Simulation summary

Within HSE06, Cu2 Hf1 Mg2 O8 Si1 (C2/m) is found to have a net spin moment of 0.1 Bohr magnetons per atom. P substituting for As (P(As)) in Al2 As1 In3 Sb4 (I-4m2) (1/5 substitution) was studied in DSH, where its calculated maximum bandgap in the neighbourhood of the Fermi energy equals 0.771 eV and its calculated energy of the lowest unoccupied state relative to the highest occupied state equals 0.771 eV. Mo substituting for In (Mo(In)) in In1 Sb1 (P3m1) (1/18 substitution) was studied in CAM-B3LYP (remark: doubtful), where its calculated maximum bandgap in the neighbourhood of the Fermi energy equals 1.855 eV and its calculated energy of the lowest unoccupied state relative to the highest occupied state equals 1.855 eV. Experimentally, undoped In1 Sb1 (F-43m) has a band gap of 0.16 eV. Within PBEsol, the (100) surface of Cu2AlBSe4 (I-4) (10.8 Å film) is found to have a surface formation energy of 0.9 J/m². Within LDA, the (110) surface of Sc5RuAl4 (P4/mmm) (9.3 Å film) is found to have an electronic DOS in a window of about ±0.2 eV centered on the Fermi energy of 0.670 states/eV per atom. Cd1 Pb1 S2 Se2 Sn2 (C2/m) was studied in r²SCAN, where its θ_D from elastic constants equals 213.0 K. Within HSE12s, the (110) surface of RhNi4 (I4/mmm) (5.4 Å film) (remark: doubtful: the run may have ended in a false, metastable or unconverged electronic or spin state) is found to have an electronic DOS in a window of about ±0.2 eV centered on the Fermi energy of 0.267 states/eV per atom, a spin polarization ratio near the Fermi energy of -5.96 % and a largest atomic spin magnetic moment of 1.585 μ_B. A (100) slab of Mg1 Se4 Si1 Tl2 (I-42m) (film thickness 11.9 Å) was studied in r²SCAN, where its ionization energy equals 6.0 eV. Within PBEsol+DMFT, NbAu2 (P6/mmm) is found to have a largest persistent d-electron local moment in the paramagnet of 0.104 μ_B, a largest instantaneous d-shell moment m_inst of 1.775 μ_B and an effective mass enhancement of 1.121. Hg substituting for B (Hg(B)) (site 3 of 3) in B2 Be1 C2 (Pmmn) (1/16 substitution) was studied in MACE-MPA-0 (machine-learned potential), where its substitution energy E_sub equals 6.2 eV. Within HSE06, a (100) slab of Al1 Ga4 Sb5 (I-4m2) (film thickness 6.5 Å) is found to have a surface formation energy of 0.6 J/m². Hf substituting for Ti in B11 TiAg (P4/nmm) (1 in 16) was studied in HSE12s, where its electronic DOS in a window of about ±0.4 eV centered on the Fermi energy equals 0.336 states/eV per atom. Within r²SCAN, Mg2Sc2Co (I4/mmm) is found to have a net spin moment of 0.2 Bohr magnetons per atom. Within r²SCAN, W substituting for Al in Ti2AlC MAX phase (P63/mmc) (1 in 8) is found to have an electronic DOS in a window of about ±0.4 eV centered on the Fermi energy of 0.530 states/eV per atom. Neutral antisite Hg on the S sublattice (Hg(S)) (site 1 of 4) in Cd6 Hg1 S4 Se3 (R3m) (vs. pure elements, 42 atoms/cell) was studied in MS0 (remark: doubtful: it includes the strain energy of another functional's geometry), where its defect formation enthalpy ΔH_f equals 3.4 eV. Ta5Au (Cmmm) was studied in PET-MAD-S 1.6 (machine-learned potential) (remark: without LO-TO splitting), where its maximum zone-center phonon frequency (no LO-TO splitting) equals 163 cm^-1. Within PBEsol, a (001) slab of Ca1 Sr8 (I4/mmm) (film thickness 8.8 Å) is found to have an electronic DOS in a window of about ±0.2 eV centered on the Fermi energy of 1.185 states/eV per atom. A neutral As vacancy (7-fold site) in HfZrTiPd2Ni2As4 (Pm) (44-atom cell, from the pure elements) was studied in optB88-vdW (remark: doubtful: it includes the strain energy of another functional's geometry), where its defect formation enthalpy ΔH_f equals 2.7 eV. Within r²SCAN+SOC, neutral C at an interstitial site (Cᵢ) in Mo1 Ta2 (P-3m1) (Ta-rich case, periodic cell with 36 atoms) (remark: doubtful: it includes the strain energy of another functional's geometry) is found to have a defect formation enthalpy ΔH_f of -0.6 eV. A (101) slab of Au1 Nb5 Pd4 (P4/mmm) (film thickness 11.1 Å) was studied in GAM, where its electronic DOS in a window of about ±0.2 eV centered on the Fermi energy equals 0.987 states/eV per atom. A neutral missing Ga atom (v(Ga)) (site 1 of 3) in Ga5 In1 P6 (P2) (vs. pure elements, 24 atoms/cell) was studied in PBEsol, where its defect formation enthalpy ΔH_f equals 4.1 eV. Within r²SCAN+rVV10+SOC, Pb1 S2 Sn1 (P-3m1) (remark: doubtful: it includes the strain energy of another functional's geometry) is found to have an enthalpy of formation of -0.5 eV per atom. Pb substituting for Ni (Pb(Ni)) in ilmenite NiTiO₃ (1/8 substitution) was studied in LDA (remark: not the ground state; doubtful: it includes the strain energy of another functional's geometry), where its substitution energy E_sub equals 0.8 eV. Within r²SCAN+rVV10, a (001) slab of Cu2 Mn1 Zn6 (C2/m) (film thickness 11.3 Å) (remark: not the ground state) is found to have a calculated E_g of 0.0 eV.